Computed values

PBE+D3(BJ) run on Sb2Te3 [R-3m], at 4.5 GPa finished: elastic modulus C44 = 66.62 GPa
MACE-MPA-0 (machine-learned potential) run on Ni6SnGeSi [#174] finished: elastic modulus C44 = 58.09 GPa, Voigt-Reuss-Hill Poisson ratio ν_VRH = 0.386, polycrystalline longitudinal sound velocity = 4.816 km/s, polycrystalline shear wave velocity = 2.078 km/s, ΘD (elastic) = 299.0 K
MACE-MPA-0 (machine-learned potential) run on Ga2BP3 [#156] finished: elastic modulus C44 = 40.52 GPa, Voigt-Reuss-Hill Poisson ratio ν_VRH = 0.294, Vickers hardness HV from an empirical formula = 6.489 GPa, polycrystalline longitudinal sound velocity = 6.218 km/s, polycrystalline shear wave velocity = 3.360 km/s, ΘD (elastic) = 428.6 K
Stillinger-Weber (force field) run on Hg2SSe [P3m1] finished: elastic modulus C44 = 19.16 GPa, Voigt-Reuss-Hill Poisson ratio ν_VRH = 0.340, polycrystalline longitudinal sound velocity = 3.313 km/s, polycrystalline shear wave velocity = 1.631 km/s, ΘD (elastic) = 182.7 K
AM05 run on B2 TiRu [Pm-3m] finished: elastic modulus C44 = 95.30 GPa, Voigt-Reuss-Hill Poisson ratio ν_VRH = 0.285, polycrystalline longitudinal sound velocity = 6.707 km/s, polycrystalline shear wave velocity = 3.679 km/s, ΘD (elastic) = 505.8 K
PBEsol run on Hg2ZnS3 [I-4m2] finished: elastic modulus C44 = 29.05 GPa, Voigt-Reuss-Hill Poisson ratio ν_VRH = 0.360, polycrystalline longitudinal sound velocity = 3.712 km/s, polycrystalline shear wave velocity = 1.735 km/s, ΘD (elastic) = 203.8 K
PET-MAD-S 1.6 (machine-learned potential) run on Hf5CN4 [R-3m] finished: elastic modulus C44 = 179.4 GPa, Voigt-Reuss-Hill Poisson ratio ν_VRH = 0.238, polycrystalline longitudinal sound velocity = 5.538 km/s, polycrystalline shear wave velocity = 3.245 km/s, ΘD (elastic) = 470.4 K
GFN1-xTB (tight binding) run on SnGe7 [P3m1] finished: elastic modulus C44 = 23.87 GPa
PBE run on Pt finished: elastic modulus C44 = 63.98 GPa, Voigt-Reuss-Hill Poisson ratio ν_VRH = 0.397, polycrystalline longitudinal sound velocity = 3.958 km/s, polycrystalline shear wave velocity = 1.633 km/s, ΘD (elastic) = 220.2 K [observed: C44 = 76.5 GPa (single crystal, 300 K), Poisson's ratio = 0.39, longitudinal speed of sound = 4.08 km/s (polycrystal), transverse speed of sound = 1730 m/s (293 K), Debye temperature = 225 K (fcc, 298 K)]
PET-OMAD-S (machine-learned potential) run on MgCdHgSe3 [P3m1] finished: elastic modulus C44 = 11.42 GPa, Voigt-Reuss-Hill Poisson ratio ν_VRH = 0.377, polycrystalline longitudinal sound velocity = 3.375 km/s, polycrystalline shear wave velocity = 1.500 km/s, ΘD (elastic) = 166.6 K
PBEsol run on B2 YMg [#221] finished: elastic modulus C44 = 40.26 GPa, Voigt-Reuss-Hill Poisson ratio ν_VRH = 0.291 [observed: C44 = 39 GPa]
optB88-vdW run on PbZnTe2 [#156] finished: elastic modulus C44 = -4.76 GPa
PET-OMat-S (machine-learned potential) run on Mn2Co5Pt [#123] finished: elastic modulus C44 = 159.0 GPa, Voigt-Reuss-Hill Poisson ratio ν_VRH = 0.198, polycrystalline longitudinal sound velocity = 5.374 km/s, polycrystalline shear wave velocity = 3.298 km/s, ΘD (elastic) = 481.5 K
LDA run on VSTe [#164] (remark: doubtful) finished: elastic modulus C44 = 10.81 GPa, Voigt-Reuss-Hill Poisson ratio ν_VRH = 0.289
GFN1-xTB (tight binding) run on ordered AlP0.8As0.2 [#82] finished: elastic modulus C44 = 48.72 GPa
CHGNet 0.3.0 (machine-learned potential) run on LaCuHf2O6 [#123] finished: elastic modulus C44 = 20.61 GPa, Voigt-Reuss-Hill Poisson ratio ν_VRH = 0.386, polycrystalline longitudinal sound velocity = 5.405 km/s, polycrystalline shear wave velocity = 2.328 km/s, ΘD (elastic) = 327.3 K
PET-MAD-S 1.6 (machine-learned potential) run on WC-type MoN [P-6m2] finished: elastic modulus C44 = 89.99 GPa, Voigt-Reuss-Hill Poisson ratio ν_VRH = 0.310, polycrystalline longitudinal sound velocity = 6.755 km/s, polycrystalline shear wave velocity = 3.546 km/s, ΘD (elastic) = 546.2 K
PET-MAD-S 1.6 (machine-learned potential) run on MgHgZn3S5 [#160] finished: elastic modulus C44 = 20.93 GPa, Voigt-Reuss-Hill Poisson ratio ν_VRH = 0.334, polycrystalline longitudinal sound velocity = 4.690 km/s, polycrystalline shear wave velocity = 2.344 km/s, ΘD (elastic) = 282.0 K
PBEsol run on Ag finished: elastic modulus C44 = 53.70 GPa [observed: C44 = 46.1 GPa (A1, single crystal, 298 K, adiabatic)]
MACE-MPA-0+D3(BJ) (machine-learned potential) run on InNa2AgO2 [I4mm] finished: elastic modulus C44 = 0.70 GPa, Voigt-Reuss-Hill Poisson ratio ν_VRH = 0.405, polycrystalline longitudinal sound velocity = 3.249 km/s, polycrystalline shear wave velocity = 1.299 km/s, ΘD (elastic) = 171.3 K
PET-OMAD-S (machine-learned potential) run on YSc3Al3N7 [R3m] finished: elastic modulus C44 = 133.9 GPa, Voigt-Reuss-Hill Poisson ratio ν_VRH = 0.215, polycrystalline longitudinal sound velocity = 9.375 km/s, polycrystalline shear wave velocity = 5.651 km/s, ΘD (elastic) = 853.7 K
PET-OMat-S (machine-learned potential) run on HfZrTiN3 [#156] finished: elastic modulus C44 = 168.3 GPa, Voigt-Reuss-Hill Poisson ratio ν_VRH = 0.254, polycrystalline longitudinal sound velocity = 6.986 km/s, polycrystalline shear wave velocity = 4.013 km/s, ΘD (elastic) = 593.5 K
rigid-ion Morse (force field) run on Mn2ZrTiO6 [#146] (remark: not the ground state) finished: elastic modulus C44 = 51.15 GPa, Voigt-Reuss-Hill Poisson ratio ν_VRH = 0.294, polycrystalline longitudinal sound velocity = 6.889 km/s, polycrystalline shear wave velocity = 3.720 km/s, ΘD (elastic) = 541.1 K
revPBE run on ordered Ge0.75Si0.25 [#115] finished: elastic modulus C44 = 65.01 GPa, Voigt-Reuss-Hill Poisson ratio ν_VRH = 0.178, Vickers hardness HV from an empirical formula = 7.751 GPa, polycrystalline longitudinal sound velocity = 5.548 km/s, polycrystalline shear wave velocity = 3.473 km/s, ΘD (elastic) = 394.8 K
PBEsol run on SnSi2Ge3 [#119] finished: elastic modulus C44 = 55.69 GPa
PET-OMAD-S (machine-learned potential) run on Al3As2Sb [#119] finished: elastic modulus C44 = 42.66 GPa
PET-OMat-S (machine-learned potential) run on ZrO2 [#137] finished: elastic modulus C44 = 18.49 GPa, Voigt-Reuss-Hill Poisson ratio ν_VRH = 0.345 [observed: Poisson's ratio = 0.31 (298 K, partially stabilised with 3 mol% Y2O3)]
EAM (force field) run on CoAl2 [#164] (remark: doubtful: it relaxed to a cell whose proportions differ from the given one's by over 8%) finished: elastic modulus C44 = 41.36 GPa, Voigt-Reuss-Hill Poisson ratio ν_VRH = 0.298, polycrystalline longitudinal sound velocity = 5.957 km/s, polycrystalline shear wave velocity = 3.196 km/s, ΘD (elastic) = 434.6 K
PBE run on Pd finished: elastic modulus C44 = 68.31 GPa, Voigt-Reuss-Hill Poisson ratio ν_VRH = 0.375, polycrystalline longitudinal sound velocity = 4.516 km/s, polycrystalline shear wave velocity = 2.022 km/s, ΘD (elastic) = 272.6 K [observed: C44 = 71.37 GPa (single crystal, 293 K, ultrasonic), Poisson's ratio = 0.39 (fcc), longitudinal speed of sound = 4.68 km/s, transverse speed of sound = 1900 m/s (fcc), Debye temperature = 275 K]
PBEsol run on CuCaP [#189] finished: elastic modulus C44 = 60.93 GPa, Voigt-Reuss-Hill Poisson ratio ν_VRH = 0.262, polycrystalline longitudinal sound velocity = 5.787 km/s, polycrystalline shear wave velocity = 3.285 km/s, ΘD (elastic) = 424.2 K
SevenNet-l3i5 (machine-learned potential) run on TlCuAl2O4 [#187] finished: elastic modulus C44 = 19.96 GPa, Voigt-Reuss-Hill Poisson ratio ν_VRH = 0.323
SevenNet-l3i5 (machine-learned potential) run on ordered MgS0.8Te0.2 [#87] finished: elastic modulus C44 = 38.31 GPa, Voigt-Reuss-Hill Poisson ratio ν_VRH = 0.260, polycrystalline longitudinal sound velocity = 5.999 km/s, polycrystalline shear wave velocity = 3.415 km/s, ΘD (elastic) = 419.7 K